DFT results

Q: What does r2SCAN+rVV10 give for 4H-NbSe2 (space group P-6m2)?
A: The mean atomic volume is 22.4 A^3/atom.
Measurements on NbSe2 (P-6m2) find a volume of 22.24 Å³/atom (diffraction).

Task: estimate the DFT (r2SCAN) result for Ag₃Ni₂O₆ (space group #12).
Answer: density 6.98 g/cm³, formation energy with respect to competing phases 126 meV/atom, energy of cohesion 3.67 eV/atom and density of states at the Fermi level 0.65 per eV per atom